Computed values

Cu3Au8Ga2 in #10 by r2SCAN -> mean Bader charge (Cu) 0.35 e, mean Bader charge (Au) -0.33 e, mean Bader charge (Ga) 0.79 e
BaV2O6 in #162 by r2SCAN -> gap slope with pressure 17.4 meV/GPa, calculated gap slope with log volume -1.48 eV, calculated least direct gap slope with log volume -1.02 eV, hydrostatic bulk modulus 84.9 GPa; vs measured: BaV2O6 (C222): bulk modulus = 50 GPa (powder X-ray diffraction in a diamond anvil cell below 4 GPa)
AgNi(CO3)2 in #15 by HSE06 -> calculated least direct gap 1.83 eV
WP4O12 in C2/c by r2SCAN+U -> elastic constant (C44) 15.8 GPa, elastic constant (C55) 12.8 GPa, elastic constant (C66) 77.1 GPa, elastic constant (C15) 13.7 GPa, elastic constant (C25) 2.2 GPa, elastic constant (C35) -7.6 GPa
La2Pt3P in Fmmm by r2SCAN -> electrons per atom (filled shells, La 5d) 2.0, band centre from the Fermi level (filled shells, La 5d) -3.14 eV, electrons per atom (filled shells, La 4f) 0.2, band centre from the Fermi level (filled shells, La 4f) -2.37 eV, electrons per atom (filled shells, Pt 5d) 8.9, band centre from the Fermi level (filled shells, Pt 5d) -3.56 eV
Cs2Pu3O6 in #12 by r2SCAN -> formation energy -2.89 eV/atom
Mg7PtGe2 in P3m1 by r2SCAN -> shear modulus 35.2 GPa, Young's modulus 88.6 GPa, Poisson ratio 0.26, density 4.18 g/cm³, hydrostatic bulk modulus 60.9 GPa, universal anisotropy index 0.53
CdCo(AsO4)(OH) in Pnma by HSE06 -> calculated least direct gap 2.67 eV
Y14ScMg in Amm2 by r2SCAN -> calculated band gap 0.00 eV
KAgTeF6 in P3 by r2SCAN with spin–orbit coupling -> r2SCAN gap with the coupling 3.78 eV
LaPd2Sn2 in #129 by r2SCAN -> states at Fermi level with spin-orbit coupling 0.53 per eV per atom
CsCl2F in P4/mmm by r2SCAN+rVV10 -> hole mass (in the ab plane) 3.7 m_e, hole mass (along c) 1.7 m_e
K2RhTe3O12 in #166 by r2SCAN -> calculated band gap 0.23 eV
Ru2Ir in #12 by r2SCAN -> mean Bader charge (Ru) 0.15 e, mean Bader charge (Ir) -0.30 e
MgInF5 in #15 by r2SCAN shifted to the HSE06 gap -> onset of direct absorption at 1 per μm 7.33 eV, calculated onset above band gap 0.26 eV, onset of direct absorption at 10 per μm 8.04 eV, direct absorption at 589 nm 0.00 per μm, efficiency of an ideal solar cell 0.5 μm thick by direct absorption 0.0 %
Ca8Al in #139 by r2SCAN -> plasma frequency 2.95 eV, rms Fermi velocity 4.33 ×10⁵ m/s, resistivity times mean free path 26.8 ×10⁻¹⁶ Ω m², lowest plasma frequency 2.86 eV, highest plasma frequency 3.11 eV, resistivity times mean free path along best axis 24.9 ×10⁻¹⁶ Ω m²
La8IrGa3 in P63mc by r2SCAN -> states at the Fermi level per eV per atom of its element (La 5d) 0.53, states at the Fermi level per eV per atom of its element (La 4f) 0.068, states at the Fermi level per eV per atom of its element (Ir 5d) 0.14, states at the Fermi level per eV per atom of its element (Ga 4s) 0.010, states at the Fermi level per eV per atom of its element (Ga 4p) 0.28
MnC12N4H8Se2Cl2 in #2 by r2SCAN+rVV10 -> elastic constant (C44) 12.6 GPa, elastic constant (C55) 4.4 GPa, elastic constant (C66) 6.8 GPa, elastic constant (C14) -0.6 GPa, elastic constant (C15) 0.3 GPa, elastic constant (C16) 0.5 GPa
Pm2Br5 in #11 by r2SCAN+rVV10 -> electron mass (along b) 0.85 m_e, electron mass (at 28° from [10−1]) 3.7 m_e, electron mass (along [101]) 5.1 m_e
MgAuZn in #189 by r2SCAN -> interband ε2 (0.5 eV) 206, interband ε2 (0.75 eV) 92, interband ε2 (1 eV) 69, interband ε2 (1.25 eV) 39, interband ε2 (1.5 eV) 24, interband ε2 (2 eV) 15
Ba2In5Ge3 in P-4m2 by r2SCAN -> states at the Fermi level per eV per atom of its element (Ba 5d) 0.27, states at the Fermi level per eV per atom of its element (In 5s) 0.075, states at the Fermi level per eV per atom of its element (In 5p) 0.25, states at the Fermi level per eV per atom of its element (Ge 4s) 0.055, states at the Fermi level per eV per atom of its element (Ge 4p) 0.24
MgCrN2 in P63/mmc by r2SCAN -> nearest neighbours (Cr–N) 2.00 Å, nearest neighbours (Mg–N) 2.12 Å
Sr2(CN2)BrCl in #8 by r2SCAN -> electrons per atom (filled shells, C 2p) 1.9, band centre from the valence band top (filled shells, C 2p) -4.21 eV, electrons per atom (filled shells, N 2p) 4.1, band centre from the valence band top (filled shells, N 2p) -2.38 eV, electrons per atom (filled shells, Br 4p) 5.7, band centre from the valence band top (filled shells, Br 4p) -1.98 eV
CoZnGe in P42/mmc by r2SCAN -> quadrupole coupling size (Zn) 29.5 MHz, highest NQR line (Zn) 8.16 MHz, field gradient Vzz (Ge) 18.0 ×10²¹ V/m², field gradient's asymmetry (Ge) 0.49, quadrupole coupling size (Ge) 85.5 MHz, highest NQR line (Ge) 14.0 MHz
KAgRhF6 in P312 by r2SCAN -> formation energy -1.97 eV/atom
SmIrIn2 in #63 by r2SCAN -> states at Fermi level with spin-orbit coupling 0.57 per eV per atom
Cs2CmF6 in P-3m1 by r2SCAN -> hole mass (in the ab plane) 25 m_e
SrCoNiGe2 in #119 by r2SCAN -> mean Bader basin volume (Sr) 17.8 Å³, mean Bader basin volume (Co) 14.6 Å³, mean Bader basin volume (Ni) 14.9 Å³, mean Bader basin volume (Ge) 21.0 Å³
Tl2Ba4O6(CO3) in Cm by r2SCAN -> r2SCAN gap without the coupling 1.90 eV
Mg3RhIr2Sn3 in #189 by r2SCAN -> states at the Fermi level 0.44 per eV per atom
Ti4CrRu3 in #123 by r2SCAN -> field gradient Vzz (Cr) 1.94 ×10²¹ V/m², field gradient's asymmetry (Cr) 0.00, quadrupole coupling size (Cr) 7.04 MHz, highest NQR line (Cr) 3.52 MHz
ZrCoIn5 in #123 by r2SCAN -> volume 20.8 Å³/atom